## rhombohedral ErLiTe₂ (space group R3̄m)
r²SCAN+rVV10 results
remark: 4f levels left out
calculated band gap: 1.29 eV

## hexagonal LaNiSb (space group P6₃/mmc)
r2SCAN meta-GGA results
cell volume per atom: 23.8 Å3/atom

## tetragonal Ir₆TaTm (space group P4/mmm)
r2SCAN meta-GGA results
remark: 4f moments left out
magnetic moment: 0.00 μB per atom

## triclinic Co₂Cs₃O₅ (space group P1)
r²SCAN+U results
theoretical density: 4.97 g cm⁻³
ΔE vs. competing phases: 42 meV atom⁻¹

## tetragonal GdMnO₄ (space group I4₁/a)
DFT (PBE) results
magnetic moment: 0.00 μB per atom

## orthorhombic FePV (space group Pnma)
DFT (PBE) results
E_f: -0.83 eV atom⁻¹

## trigonal BaI₆Ra₂ (space group P3̄m1)
r²SCAN+rVV10 results
E_f: -2.04 eV atom⁻¹

## triclinic sodium bisulfate (NaHSO₄) (space group P1)
r²SCAN, harmonic results
lowest Γ-point optical phonon frequency (r2SCAN, negative if imaginary): 88 cm⁻¹
largest vibrational wavenumber at the Brillouin-zone centre (r2SCAN, LO shift omitted): 3196 cm⁻¹
lowest r2SCAN phonon frequency at zone-boundary points q = G/2 (negative if imaginary): 25 cm⁻¹
largest imaginary phonon frequency (r2SCAN, given as negative, 0 if none): 0 cm⁻¹
highest phonon frequency calculated with r2SCAN: 3272 cm⁻¹
average phonon frequency ⟨ω⟩ calculated with r2SCAN: 639 cm⁻¹

## Cs2RbCrO4 (space group P21)
r²SCAN+U results
remark: the crystal is unstable
ΔE for O₂ release: 6.40 eV per molecule

## monoclinic manganese sulfate (MnSO₄) (space group Cc)
DFT (PBE) results
theoretical density: 2.28 g cm⁻³
ΔE vs. competing phases: 7 meV atom⁻¹
E_coh: 4.64 eV atom⁻¹
experimental value: MnSO4 (α, Cmcm): density 3.46 g/cm³ (X-ray density, from lattice constants)

## Ni7O8 (space group Fm-3m)
PBE+U results
cell volume per atom: 10.0 Å3/atom

## monoclinic F₆Na₂NiSr (space group Pc)
r2SCAN meta-GGA results
E_f: -3.12 eV atom⁻¹

## trigonal sodium tetrafluoroborate (NaBF₄) (space group P3₁21)
r2SCAN meta-GGA results
theoretical density: 2.62 g cm⁻³
E_coh: 4.96 eV atom⁻¹
experimental value: NaBF4 (ferruccite, Cmcm): density 2.49 g/cm³ (observed)

## tetragonal CoGe₂Li₂Ni₃ (space group P4̄m2)
r2SCAN meta-GGA results
theoretical density: 7.39 g cm⁻³
E_coh: 3.99 eV atom⁻¹
density of states at the Fermi level: 0.42 per eV per atom

## orthorhombic Cs₂I₄Mg (space group Ama2)
r²SCAN+rVV10 results
E_f: -1.54 eV atom⁻¹

## rhombohedral indium selenide bromide (InSeBr) (space group R3m)
DFT (PBE) results
cell volume per atom: 33.9 Å3/atom

## tetragonal Li₁₁Rh₃Sm₂ (space group P4/mmm)
r2SCAN meta-GGA results
remark: 4f levels left out
calculated band gap: 0.00 eV

## LiIr2O3(OH)3 (space group Cm)
r²SCAN+D4 results
theoretical density: 7.25 g cm⁻³
ΔE vs. competing phases: 97 meV atom⁻¹

## hexagonal BaFe₄MnO₈ (space group P6̄2m)
r²SCAN+U results
E_f: -1.94 eV atom⁻¹

## orthorhombic aluminum niobate (AlNbO₄) (space group Cmc2₁)
r²SCAN+rVV10 results
E_f: -3.09 eV atom⁻¹

## VMnBe4 (space group P-3m1)
r2SCAN meta-GGA results
theoretical density: 4.09 g cm⁻³
E_coh: 4.14 eV atom⁻¹
density of states at the Fermi level: 0.03 per eV per atom

## tetragonal AgK₂S₄V (space group I4̄2m)
r²SCAN+rVV10 results
cell volume per atom: 23.1 Å3/atom
experimental value: AgK2S4V (Fddd): volume 26.18 Å³/atom (diffraction)

## orthorhombic B₄CO₄ (space group Cmc2₁)
HSE06 hybrid DFT results
calculated direct gap E_g^dir: 7.84 eV

## tetragonal Ni₄Sb₄Th₃ (space group I4̄2m)
r2SCAN meta-GGA results
calculated band gap: 0.47 eV

## hexagonal AgSbSr (space group P6̄m2)
r2SCAN meta-GGA results
E_f: -0.82 eV atom⁻¹

## orthorhombic AlBa₃ClS₄ (space group Pnma)
r²SCAN+rVV10 results
E_f: -2.34 eV atom⁻¹

## NiCu3N (space group Pm-3m)
DFT (PBEsol) results
magnetic moment: 0.00 μB per atom

## alpha-Cl₂Hg₃S₂
DFT (PBE) results
cell volume per atom: 27.8 Å3/atom
experimental value: volume 25.60 Å³/atom (diffraction)

## TaSF3 (space group Immm)
HSE06 hybrid DFT results
calculated direct gap E_g^dir: 2.69 eV

## orthorhombic In₂PbSe₄Zn (space group Cmc2₁)
HSE06 hybrid DFT results
calculated band gap: 0.99 eV

## Na2CoTiO4 (space group Pc)
r2SCAN meta-GGA results
theoretical density: 3.28 g cm⁻³
E_coh: 5.12 eV atom⁻¹

## Mn3B10 (space group C2/m)
r2SCAN meta-GGA results
theoretical density: 4.72 g cm⁻³
ΔE vs. competing phases: 30 meV atom⁻¹
E_coh: 5.74 eV atom⁻¹
density of states at the Fermi level: 0.09 per eV per atom